Computed values

zinc-blende ZnS in F-43m, at 2.5 GPa by Stillinger-Weber (force field) → average volume per atom 19 Å³ per atom [measured: ZnS (F-43m) at ambient pressure: volume 19.09 Å³/atom (diffraction)]
tetragonal Ag2 Cu1 Rh1 in #123 by PBEsol → bulk modulus 161 GPa